compound & space group & system & functional & remark & result & observed \\
\hline
MnAgAl2 & P4/mmm & (110) slab, 5.9 Å film & PBEsol & - & net magnetization 0.68 μ_B/atom & - \\
InGa3 & P4mm & Mg substituting for In, 1 in 8 & PBEsol & - & ΔE_sub -0.42 eV & - \\
Hf5Zr3Pt2Cu2 & Cm & - & PBEsol & - & E_f -0.45 eV per atom & - \\
MoTe2 & P-6m2 & ultrathin sheet, 4 layers & LDA & - & calculated VBM–CBM gap 0.91 eV & MoTe2 (P63/mmc): optical gap = 1.1 eV (nanostructure, 1 layer, absorption spectrum) \\
GdNbO4 & C2/c & Ru_{Nb}, 1 in 4 & SCAN+rVV10 & doubtful: a missing or small moment may come from starting with too little spin, or none & total spin moment m_s of the cell 29 Bohr magnetons & - \\
La3CoAl3Sn2 & P-62m & - & MACE-MPA-0 (machine-learned potential) & without LO-TO splitting & highest phonon wavenumber at q = 0 (without LO–TO splitting) 291 cm⁻¹ & - \\
La6SnBi & P4/mmm & V_{La}^{×} (next to 4 Bi and 8 La), 32-atom cell, from the pure elements & MACE-MPA-0 (machine-learned potential) & - & E_form 0.85 eV & - \\
WMo3S4Te4 & P-6m2 & Se substituting for S (next to 3 Mo), 1 in 16 & HSE06 & doubtful: it includes the strain energy of another functional's geometry & ΔE_sub 0.12 eV & - \\
TiHfCN & P4/mmm & - & r2SCAN+rVV10 & doubtful: it includes the strain energy of another functional's geometry & E_f -1.62 eV per atom & - \\
Sr2Pt6BSb & R-3m & Ga_{B}, 1 in 4 & BEEF-vdW & - & electronic density of states near the Fermi level (within about 0.4 eV) 0.436 states/eV per atom & - \\
Mg3MoO6 & R-3 & H_{i}^{×}, 40-atom cell & DD-RSH-CAM & - & calculated HOMO-LUMO energy gap ΔE_HL 3.049 eV; total spin moment m_s of the cell 1 Bohr magnetons; largest on-site spin moment 0.859 Bohr magnetons & - \\
Ag2Cu5Al5 & P3m1 & Ni_{Ag} (next to 9 Ag and 3 Cu), 1 in 8 & mTASK & - & electronic density of states near the Fermi level (within about 0.4 eV) 0.287 states/eV per atom & - \\
Co2Au10InSn3 & Cm & - & PBEsol & - & average bond length from In to its 12 closest atoms 2.921 Å; average bond length from Sn to its 12 closest atoms 2.953 Å & - \\
Ga4Si2SeS & I-4 & - & HSE06 & - & calculated VBM–CBM gap 1.92 eV & - \\
BaRh3Ge2 & Imma & neutral Ge vacancy, 36-atom cell, from the pure elements & optB88-vdW & doubtful: it includes the strain energy of another functional's geometry & E_form 1.74 eV & - \\
Li2NiO2 & - & film with its surfaces parallel to the (0001) planes, about 10 Å thick, with Na for the outermost Li & AM05 & - & work function 1.94 eV & - \\
BaPt3 & R-3m & (10-10) slab, 6.6 Å film & HSE12s & - & work function 3.59 eV & - \\
RaSrHfSnO6 & F-43m & - & HSE06 & - & calculated largest gap near E_F 5.561 eV; calculated HOMO-LUMO energy gap ΔE_HL 5.561 eV & - \\
NiCuAg5Zn & Pmmm & - & mBEEF & doubtful: it includes the strain energy of another functional's geometry & formation energy referenced to the P4/mmm phases of NiCu6Zn and NiAg6Zn 32.51 meV atom⁻¹ & - \\
In4PAsSb2 & I-42m & P_{i}^{×}, 32-atom cell & r2SCAN & - & calculated HOMO-LUMO energy gap ΔE_HL 0.000 eV & - \\
GdNiAl & P-62m & - & r2SCAN & without LO-TO splitting & highest phonon wavenumber at q = 0 (without LO–TO splitting) 308 cm⁻¹ & - \\
LaRhNiAl2 & P4/nmm & (100) slab, 8.5 Å film & PBEsol & - & electronic density of states near the Fermi level (within about 0.2 eV) 0.785 states/eV per atom & - \\
Na6CdGe2 & C2/m & Sb substituting for Cd, 1 in 4 & r2SCAN & - & ΔE_sub 0.07 eV & - \\
MgCd4O5 & I-4 & (100) slab, 7.8 Å film & PBEsol & - & mean nearest-neighbor separation 2.030 Å; vertical distance between the film's topmost and bottommost nuclei 6.904 Å; closest atom–atom distance 1.930 Å & - \\
VMoC & P3m1 & Re_{Mo}, 25% Re & LDA & - & electronic density of states near the Fermi level (within about 0.4 eV) 0.502 states/eV per atom & - \\
BaLaAl2Ge2 & P-3m1 & (11-20) slab, 4.3 Å film & HSE06 & doubtful: it includes the strain energy of another functional's geometry & surface formation energy 0.93 J/m^2 & - \\
WMoO6 & Pm & ultrathin sheet, 1 layer & r2SCAN+rVV10 & - & calculated minimum direct band gap 2.568 eV & - \\
RhPt2Cu5 & I4/mmm & - & r2SCAN+rVV10 & - & mean atomic volume 12.7 Å3/atom & - \\
Y4RuNi3 & P4/mmm & (110) surface, 7.1 Å film & PET-OMat-S (machine-learned potential) & - & surface formation energy 1.18 J/m^2 & - \\
Ga2PAs & P21/m & (010) slab, 9.8 Å film & MS-B86bl & - & EA 3.99 eV & - \\
Tl5Br4I & I4/mmm & - & r2SCAN & - & reciprocal of the direction-averaged inverse hole effective mass 0.395 mₑ & - \\
Zr3Sb4 & I4/mmm & - & r2SCAN & - & unit-cell edge length a 3.857 Å; lattice constant c 22.43 Å & - \\